PBEsol run on TiWN2 [P-6m2, no. 187] finished: cell volume per atom = 10 Å³ per atom
PET-OMAD-S (machine-learned potential) run on tetragonal GeS2 [I-42d] finished: cell volume per atom = 23 Å³ per atom; vs experiment: volume = 22.88 Å³/atom (diffraction)
LDA run on Pb2TiSnO6 [Fm-3m] finished: cell volume per atom = 13 Å³ per atom
PBEsol run on Ti4Al2CN [P-3m1, no. 164] finished: cell volume per atom = 13 Å³ per atom
r2SCAN run on CaMoO4 [I4_1/amd, no. 141] finished: cell volume per atom = 15 Å³ per atom; vs experiment: CaMoO4 (I41/a): volume = 12.98 Å³/atom (diffraction)
PET-MAD-S 1.6+D3(BJ) (machine-learned potential) run on WSeTe [P6_3mc, no. 186] finished: cell volume per atom = 23 Å³ per atom
PBE+D4 run on CaSO4 [F-43m, no. 216] finished: cell volume per atom = 26 Å³ per atom; vs experiment: CaSO4 (Cmcm): volume = 12.76 Å³/atom (diffraction)
LDA run on Ga3P2As [Imm2, no. 44] finished: cell volume per atom = 21 Å³ per atom
r2SCAN run on Sn2Pb2Si4C5Ge3 [Pm, no. 6] finished: cell volume per atom = 18 Å³ per atom
PBE+D3(BJ) run on δ-GaSe [P6_3mc, no. 186] finished: cell volume per atom = 25 Å³ per atom; vs experiment: volume = 24.41 Å³/atom (diffraction)
PBE run on CdSn2O3 [C2/m, no. 12] finished: cell volume per atom = 19 Å³ per atom
PET-OMat-S (machine-learned potential) run on Ba2SrPt3Sb3 [R32, no. 155] finished: cell volume per atom = 29 Å³ per atom
PET-OMat-S (machine-learned potential) run on Fe3NiSi2 [Amm2, no. 38] finished: cell volume per atom = 11 Å³ per atom
MACE-MPA-0 (machine-learned potential) run on IrMn [P4/mmm, no. 123] finished: cell volume per atom = 14 Å³ per atom; vs experiment: volume = 13.53 Å³/atom (diffraction)
PET-MAD-S 1.6+D3(BJ) (machine-learned potential) run on NaSnN [P6_3mc, no. 186] finished: cell volume per atom = 17 Å³ per atom; vs experiment: volume = 17.44 Å³/atom (220 K, diffraction)
r2SCAN run on tetragonal TlSe finished: cell volume per atom = 29 Å³ per atom; vs experiment: volume = 28.02 Å³/atom (diffraction)
PET-MAD-S 1.6 (machine-learned potential) run on rhombohedral perovskite LaAlO3 finished: cell volume per atom = 11 Å³ per atom; vs experiment: volume = 10.85 Å³/atom (diffraction)
rev-vdW-DF2 run on Pb2SSe [R-3m] finished: cell volume per atom = 29 Å³ per atom
PET-OMAD-S (machine-learned potential) run on CuPt-ordered GaAlAs2 finished: cell volume per atom = 23 Å³ per atom
GFN1-xTB (tight binding) run on MoS2 [Cm, no. 8] (remark: doubtful: it relaxed to a cell whose proportions differ from the given one's by over 8%) finished: cell volume per atom = 18 Å³ per atom; vs experiment: MoS2 (R3m): volume = 17.61 Å³/atom (diffraction)
r2SCAN+D3(BJ) run on GaSb [I-4m2] finished: cell volume per atom = 28 Å³ per atom
PET-MAD-S 1.6 (machine-learned potential) run on Al2CTe [R3m, no. 160] finished: cell volume per atom = 19 Å³ per atom
PBEsol run on hexagonal close-packed Ag finished: cell volume per atom = 17 Å³ per atom; vs experiment: volume = 17.81 Å³/atom (diffraction)
PBEsol run on CdZn3O4 [Amm2, no. 38] finished: cell volume per atom = 13 Å³ per atom